When carbon dioxide (Pa-3) (at 4 GPa) is calculated with r2SCAN+D3(BJ), the V/N is 11.4 Å³ per atom. Measurements on CO2 (Pa-3) at ambient pressure find a volume of 14.82 Å³/atom (150 K, diffraction). When A15 niobium-germanium (Pm-3n) (+3% uniaxial strain along [001]) is calculated with WC, the V/N is 16.9 Å³ per atom. In the lab, unstrained Nb3Ge (Pm-3n) shows a volume of 17.25 Å³/atom (diffraction). When CdGe2ZnO4 (Pm) is calculated with DFT-LDA (remark: doubtful: it relaxed to a cell whose proportions differ from the given one's by over 8%), the V/N is 13.4 Å³ per atom. We ran MACE-MPA-0 (machine-learned potential) on Ca2PF (Pmmn) (+2% biaxial strain in the (001) plane) and found that its V/N is 22.0 Å³ per atom. We ran r²SCAN on Cr7Ge (Pm-3) and found that its V/N is 11.7 Å³ per atom. When L21 ScCo2Sn (-1.5% biaxial strain in the (001) plane) is calculated with r2SCAN+rVV10, the V/N is 14.3 Å³ per atom. Experiment gives unstrained ScCo2Sn (Fm-3m) a volume of 14.81 Å³/atom (diffraction). We ran SevenNet-l3i5 (machine-learned potential) on CsTlK2I4 (P2/m) and found that its V/N is 49.4 Å³ per atom. We ran MACE-MPA-0 (machine-learned potential) on BaAu2SnTe2Se2 (C2) and found that its V/N is 33.7 Å³ per atom. We ran SOGGA on Heusler HfCo2Ga and found that its V/N is 13.0 Å³ per atom. When ordered Mg0.75Zn0.25O (Pmmm) (at 8 GPa) is calculated with SCAN+rVV10, the V/N is 8.9 Å³ per atom. We ran SevenNet-l3i5 (machine-learned potential) on rubidium monoxide (P6_3/mmc) and found that its V/N is 39.1 Å³ per atom. Experiment gives Rb2O (Fm-3m) a volume of 25.52 Å³/atom (diffraction). We ran r2SCAN-L on ZrSe (P4/nmm) and found that its V/N is 21.0 Å³ per atom.